Sn$_{3}$PtS$_{8}$ in P2/m
functional: MS-PBEl
calculated band gap E$_{g}$: 1.92 eV

Mg$_{3}$MoN$_{3}$(001) in Cmcm, d$_{slab}$ = 11.1 Å
functional: HSE06
electron work function: 3.20 eV

Mn$_{2}$Co$_{21}$B$_{6}$ in Fm$\bar{3}$m, Ni on the Co site (3-fold site), site fraction 1/21
functional: r2SCAN+rVV10
density of electronic states g(E) within roughly 0.4 eV on either side of the Fermi level: 0.889 states/eV per atom
spin polarization around the Fermi energy: -52.65 %
cell spin magnetic moment: 35.77 Bohr magnetons
highest spin moment of any atom: 3.610 Bohr magnetons

CsNa$_{2}$F$_{3}$(010) in Immm, d$_{slab}$ = 9.1 Å
functional: HSE06
surface energy σ: 0.27 J/m^2

MnFeCo$_{2}$ in I$\bar{4}$m2, Ni on the Co site (site 2 of 2), with 25% nickel
functional: PBEsol
remark: doubtful
unit-cell edge length a: 3.483 Å
cell parameter along the c axis: 6.947 Å
average nearest-neighbor distance at the 12-coordinate dopant site: 2.463 Å
relative variation of the volume per atom: 0.565 %

CaPb in P4/mmm
functional: r2SCAN+rVV10
density of electronic states g(E) within roughly 0.2 eV on either side of the Fermi level: 0.351 states/eV per atom

La2W2O9 in P-1, P substituting for O (site 7 of 9), 1 in 18
functional: PBEsol
cell spin magnetic moment: 1 Bohr magnetons
highest spin moment of any atom: 0.402 Bohr magnetons

SrLaAgSe$_{3}$ in C2/m, Y on the La site, site fraction 1/6
functional: HSE06
calculated largest energy gap near the Fermi level: 1.722 eV
calculated electronic gap between occupied and empty levels: 1.722 eV

NbNiSn in P6$_{3}$/mmc, neutral Sn antisite on the Nb site, vs. pure elements, 36 atoms/cell
functional: PBEsol
defect formation energy: 0.67 eV

YCuSi in P6$_{3}$/mmc
functional: r2SCAN
unit-cell edge length a: 4.096 Å
cell parameter along the c axis: 7.685 Å
measured: a = 4.147, c = 7.448 Å (diffraction)

NbVMo$_{3}$ in Cmcm
functional: PET-MAD-S 1.6 (machine-learned potential)
shear modulus (VRH average): 71.04 GPa
Young's modulus (Voigt–Reuss–Hill average): 186.7 GPa
Poisson's ratio (Voigt–Reuss–Hill average): 0.314
isotropic aggregate V$_{P}$: 5.348 km/s
speed of sound (shear waves, polycrystal): 2.785 km/s
θ$_{D}$ from the mean sound velocity: 370.9 K

Ba$_{3}$In$_{2}$Ge$_{4}$ in C2/m, As on the Ge site (next to 3 In), site fraction 1/12
functional: HSE06
density of electronic states g(E) within roughly 0.4 eV on either side of the Fermi level: 0.198 states/eV per atom

MgLaSc2Pd4 in R-3m, Hf_Sc, 1 in 8
functional: HSE06
energy of substitution: 0.63 eV

SrYBS$_{4}$ in P2$_{1}$/m, neutral S antisite on the B site, vs. pure elements, 28 atoms/cell
functional: PBEsol
defect formation energy: 3.60 eV

TiTaMo$_{2}$ in P4/mmm, neutral Ta vacancy defect, calculated in a cell of 32 atoms
functional: r2SCAN+SOC
density of electronic states g(E) within roughly 0.4 eV on either side of the Fermi level: 0.975 states/eV per atom

Ta$_{2}$VRh in P4$_{2}$/mmc, Ti on the Ta site, site fraction 1/16
functional: PBEsol
energy of substitution: -0.42 eV